DFT results

DFT (r2SCAN) gives MgCdGe2P4 (space group I-4) a lattice constant a of 5.758 Å and a lattice constant c of 10.73 Å.
DFT (PBEsol) gives a (001)-oriented film of MoPt6Ni5 (~11 Å slab cut parallel to the {110} planes of the tetragonal parent structure) a lattice constant a of 3.799 Å, a lattice constant b of 7.276 Å, a mean distance to the nearest neighbour of 2.566 Å and a height between the outermost atoms of 9.437 Å.
DFT (r2SCAN) predicts that P_C in BaCF (space group C2/m) (substituted fraction x = 1/8) has a lattice constant a of 7.810 Å, a lattice constant b of 4.380 Å, a lattice constant c of 7.750 Å, a mean distance from the doped site to its nearest neighbour of 1.629 Å and a change in volume per atom of 2.245 %.
DFT (r2SCAN) gives scandium disilicide (space group C2/c) a lattice constant a of 5.219 Å, a lattice constant b of 5.221 Å and a lattice constant c of 15.11 Å.
r2SCAN+D3(BJ) gives Sc_Nb in 2H-niobium diselenide (Sc doping level: 25%) a lattice constant a of 3.475 Å, a mean distance from the doped site to its 6 nearest neighbours of 2.689 Å and a change in volume per atom of 1.937 %.
r2SCAN+D3(BJ) gives Sb_Se (site 3 of 3) in TaW3S5Se3 (space group P1) (substituted fraction x = 1/6) a lattice constant a of 3.263 Å, a lattice constant b of 5.663 Å, a lattice constant c of 13.03 Å, a mean distance from the doped site to its 3 nearest neighbours of 2.758 Å and a change in volume per atom of 1.101 %.
DFT (r2SCAN) predicts that RhPdNiAl (space group F-43m) has a lattice constant a of 5.941 Å.
DFT (r2SCAN) gives Pt7PdGe3Si5 (space group Pm) a lattice constant a of 8.297 Å, a lattice constant b of 3.616 Å and a lattice constant c of 8.312 Å.
DFT (r2SCAN) predicts that Au4InSnSb2 (space group I4/mmm) has a lattice constant a of 5.669 Å, a lattice constant c of 11.49 Å, a density of 11.38 g/cm³, a mean distance to the nearest neighbour of 2.834 Å and a shortest distance between two atoms of 2.834 Å.
DFT (PBEsol) gives Cu_Ni in Pd5Ni4 (space group Immm) (Cu doping level: 8.33%) a lattice constant a of 2.675 Å, a lattice constant b of 8.007 Å, a lattice constant c of 10.84 Å, a mean distance from the doped site to its 12 nearest neighbours of 2.621 Å and a change in volume per atom of 0.276 %.
DFT (r2SCAN) gives Bi substituting for Ti in L12 TiAl3 (space group Pm-3m) (1 in 8) a lattice constant a of 4.008 Å, a mean distance from the doped site to its 12 nearest neighbours of 2.918 Å and a change in volume per atom of 3.958 %.
DFT (r2SCAN) gives Cd2HgZn3Se6 (space group P3m1) a lattice constant a of 4.157 Å and a lattice constant c of 20.71 Å.
DFT (r2SCAN) predicts that Se substituting for S in Ga2S2Te (space group I41md) (1 in 12) has a lattice constant a of 7.157 Å, a lattice constant c of 10.28 Å, a mean distance from the doped site to its 3 nearest neighbours of 2.448 Å and a change in volume per atom of 0.940 %.
DFT (r2SCAN) predicts that Y substituting for Ba in Ba2SrInO (space group P4/mmm) (1 in 12) has a lattice constant a of 5.504 Å, a lattice constant c of 5.129 Å, a mean distance from the doped site to its 2 nearest neighbours of 2.282 Å and a change in volume per atom of -1.965 %.
DFT (r2SCAN) predicts that Zn7S5Te2 (space group Cm) has a lattice constant a of 17.13 Å, a lattice constant b of 3.966 Å and a lattice constant c of 9.700 Å.
DFT (r2SCAN) predicts that Sb_P (site 4 of 5) in In5GaP5As (space group P3m1) (substituted fraction x = 1/20) has a lattice constant a of 4.167 Å, a lattice constant c of 20.45 Å, a mean distance from the doped site to its 4 nearest neighbours of 2.731 Å and a change in volume per atom of 1.384 %.
HSE06+D3 predicts that Sb4SSe3Te2 (space group Cm) has a lattice constant a of 7.044 Å, a lattice constant b of 4.067 Å and a lattice constant c of 19.84 Å.
DFT (r2SCAN) gives Sb_Mg in magnesium tetraboride (space group Pnma) (Sb doping level: 12.5%) a lattice constant a of 5.461 Å, a lattice constant b of 4.403 Å, a lattice constant c of 7.578 Å, a mean distance from the doped site to its 5 nearest neighbours of 2.515 Å and a change in volume per atom of 2.543 %.
hybrid DFT (HSE06) gives Li4TeO5 (space group P-1) a lattice constant a of 5.105 Å, a lattice constant b of 5.185 Å and a lattice constant c of 7.727 Å. In experiments on Li4TeO5 (P-1), a = 5.098, b = 5.175, c = 7.749 Å (on the paper's own axes).
DFT (r2SCAN) gives Se_N (next to 1 Al, 4 Sc and 1 Y) in YSc2AlN4 (space group Cmmm) (substituted fraction x = 1/16) a lattice constant a of 6.413 Å, a lattice constant b of 9.271 Å, a lattice constant c of 3.222 Å, a mean distance from the doped site to its 6 nearest neighbours of 2.505 Å and a change in volume per atom of 4.891 %.
hybrid DFT (HSE06) gives Zn_Bi in Bi2S3O12 (space group C2/c) (substituted fraction x = 1/4) a lattice constant a of 17.67 Å, a lattice constant b of 6.824 Å, a lattice constant c of 8.880 Å, a mean distance from the doped site to its 9 nearest neighbours of 2.616 Å and a change in volume per atom of 0.593 %.
rVV10 predicts that arsenic monosulfide (space group P2_12_12_1) has a lattice constant a of 5.633 Å, a lattice constant b of 8.262 Å and a lattice constant c of 9.299 Å.
hybrid DFT (HSE06) gives Au_Sc in perovskite yttrium scandate (substituted fraction x = 1/8) a lattice constant a of 5.714 Å, a lattice constant b of 7.936 Å, a lattice constant c of 5.419 Å, a mean distance from the doped site to its 6 nearest neighbours of 2.173 Å and a change in volume per atom of 0.740 %.
DFT (r2SCAN) gives Ga_Pd in B2 PdAl (substituted fraction x = 1/16) a lattice constant a of 3.057 Å, a mean distance from the doped site to its 8 nearest neighbours of 2.707 Å and a change in volume per atom of 0.517 %.
DFT (r2SCAN) gives Sr2Zn3Al (space group P-6m2) a lattice constant a of 4.542 Å, a lattice constant c of 8.573 Å, a density of 4.319 g/cm³, a mean distance to the nearest neighbour of 2.870 Å and a mean distance from Zn to its 3 nearest neighbours of 2.622 Å.
DFT (r2SCAN) predicts that Bi_Se in TlAuSe (space group C2/m) (substituted fraction x = 1/12) has a lattice constant a of 10.71 Å, a lattice constant b of 6.781 Å, a lattice constant c of 5.615 Å, a mean distance from the doped site to its 2 nearest neighbours of 2.697 Å and a change in volume per atom of 0.485 %.
DFT (PBEsol) predicts that Ru_Pt in FePt2Ni (space group P4/mmm) (substituted fraction x = 1/16) has a lattice constant a of 3.811 Å, a lattice constant c of 3.620 Å, a mean distance from the doped site to its 12 nearest neighbours of 2.628 Å and a change in volume per atom of -0.406 %.
DFT (r2SCAN) gives Pb2CdSeTe2 (space group Imm2) a lattice constant a of 4.412 Å, a lattice constant b of 6.315 Å, a lattice constant c of 13.25 Å, a density of 7.748 g/cm³, a mean distance to the nearest neighbour of 3.052 Å and a shortest distance between two atoms of 2.880 Å.
DFT (r2SCAN) predicts that Sc_Hf in HfTaB4 (space group P6/mmm) (substituted fraction x = 1/4) has a lattice constant a of 3.107 Å, a lattice constant c of 6.780 Å, a mean distance from the doped site to its 12 nearest neighbours of 2.491 Å and a change in volume per atom of -0.173 %.
DFT (r2SCAN) predicts that As substituting for C in Ge5Si2C (space group Cmm2) (1 in 4) has a lattice constant a of 7.599 Å, a lattice constant b of 7.657 Å, a lattice constant c of 5.400 Å, a mean distance from the doped site to its 4 nearest neighbours of 2.526 Å and a change in volume per atom of 4.229 %.
r2SCAN+D3(BJ) gives CdI2-type silicon disulfide (space group P-3m1) a lattice constant a of 3.272 Å and a lattice constant c of 5.838 Å.
DFT (r2SCAN) predicts that Hg_Au in Au2Cu13 (space group P-1) (substituted fraction x = 1/4) has a lattice constant a of 5.774 Å, a lattice constant b of 5.848 Å, a lattice constant c of 6.386 Å, a mean distance from the doped site to its 12 nearest neighbours of 2.672 Å and a change in volume per atom of 0.755 %.